DFT results

ruthenium cobalt silicide (RuCoSi₂) [P4/mmm] (12 GPa) was studied in GGA-PBE, where its DOS near E_F (about ±0.2 eV) equals 0.431 states/eV per atom.
Within GGA-PBE, MnNi2Cu [Cmmm] (remark: not the ground state) is found to have a DOS near E_F (about ±0.2 eV) of 0.910 states/eV per atom, a Fermi velocity averaged over the Fermi surface of 2.997 10⁵ m/s and a highest spin magnetic moment among all atomic sites of 2.945 Bohr magnetons.
ordered Ge₀.₀₆₂₅Si₀.₉₃₇₅ [Amm2] (+1.5% (010) biaxial strain) was studied in r²SCAN (remark: doubtful), where its effective mass of electrons equals 0.50 m0.
indium nitride (InN) [F-43m] (+2% uniaxial deformation along [111], cell otherwise fixed) was studied in GFN1-xTB (tight binding), where its softest optical mode frequency at q = 0 (negative if unstable) equals 413.2 cm⁻¹.
Within MACE-MPA-0 (machine-learned potential), GeSi3O8 [Immm] (+1.5% biaxial strain in the (001) plane) is found to have a volume of 8.7 Å3/atom.
Within GGA-PBE, MnBC [P-6m2] is found to have a theoretical density of 5.229 g/cm^3, a mean distance to the closest neighbouring atom of 1.884 Å, a unit cell dimension a of 2.774 Å, a c of 3.704 Å and an average distance from the Mn site to its 18 nearest neighbors of 2.557 Å.
PtCo3Ge2Si2 [Pm] (-2% uniaxial strain along [001]) was studied in WC, where its computed bandgap energy equals 0.00 eV.
Within GGA-PBE, GaAlNP [Pmm2] (+1% uniaxial deformation along [100], cell otherwise fixed) is found to have a density of states at the Fermi level of 0.019 states/eV per atom, an E(ε) − E(0) of 1.067 meV/atom and a longitudinal stress in uniaxial tension (+) or compression (−) of 2.302 GPa.
HgZnSiTe₄ [I-4] was studied in PW91, where its formation energy per atom equals -0.20 eV per atom.
TiTaSe₂Te₂ [Pm] was studied in MACE-MPA-0 (machine-learned potential), where its bulk modulus B equals 19 GPa.
strontium tin oxide (SrSnO₃) [Imma] (-3% (001) biaxial strain) was studied in PET-OMat-S (machine-learned potential), where its softest optical mode frequency at q = 0 (negative if unstable) equals 83.91 cm⁻¹.
Within r²SCAN, Th2N2Se [I4/mmm] (remark: doubtful: two programs disagree under PBEsol) is found to have a refractive index difference n_e − n_o of -0.196.
cesium chromium oxide (Cs₃Cr₅O₉) [P31m] was studied in PBE+U, where its total magnetic moment per atom equals 0.88 μB per atom.
Within GGA-PBEsol, ZrSiO₄ [I4₁/amd] is found to have a computed bandgap energy of 4.70 eV. Measurements on ZrSiO4 (I41/amd) find a band gap of 6.5 eV (body-centred tetragonal, approximate).
the Au-Cd compound Au₃Cd₂ [C2/m] ([010] axis strained uniaxially by +1%) was studied in GGA-PBEsol, where its DOS near E_F (about ±0.2 eV) equals 0.269 states/eV per atom, its E(ε) − E(0) equals 0.137 meV/atom and its longitudinal stress in uniaxial tension (+) or compression (−) equals 0.433 GPa.
Within GGA-PBEsol, ordered NbAs₀.₂₅P₀.₇₅ [Cc] (Cc ordered phase, 50% dissimilar pairs) is found to have a formation energy per atom of -1.01 eV per atom.
the La-Rh-In compound LaRhIn₅ [P4/mmm] was studied in WC, where its DOS near E_F (about ±0.2 eV) equals 0.315 states/eV per atom.
Within GGA-PBEsol, ordered Ga₀.₅Al₀.₅P₀.₅Sb₀.₅ [R3m] is found to have a bulk modulus B of 66 GPa.
Within revPBE, MnVAs₂Br₂ [Pm] is found to have a highest spin magnetic moment among all atomic sites of 2.955 Bohr magnetons.
4H-ZnS (relaxed from P63mc polymorph 1) was studied in PET-OMAD-S (machine-learned potential), where its formation energy per atom equals -0.83 eV per atom. Experimentally, ZnS (zincblende, F-43m) has a formation enthalpy of -206 kJ/mol (298.15 K).
Within RPBE, open-framework Si (Si24) [Cmcm] is found to have a volume of 22.5 Å3/atom. Experimentally, Si (Fd-3m) has a volume of 20.02 Å³/atom (298 K, diffraction).
Within HSE06@PBE, a sheet of hafnium selenide (HfSe₂) is found to have a computed bandgap energy of 1.45 eV.
niobium rhenium telluride (NbReTe₄) [P-6m2] was studied in MS2, where its DOS near E_F (about ±0.2 eV) equals 0.799 states/eV per atom.
GaBSb₂ [P3m1] was studied in GGA-PBEsol, where its theoretical density equals 5.883 g/cm^3, its mean distance to the closest neighbouring atom equals 2.380 Å, its unit cell dimension a equals 3.969 Å, its c equals 6.703 Å and its average distance from the Ga site to its 4 nearest neighbors equals 2.561 Å.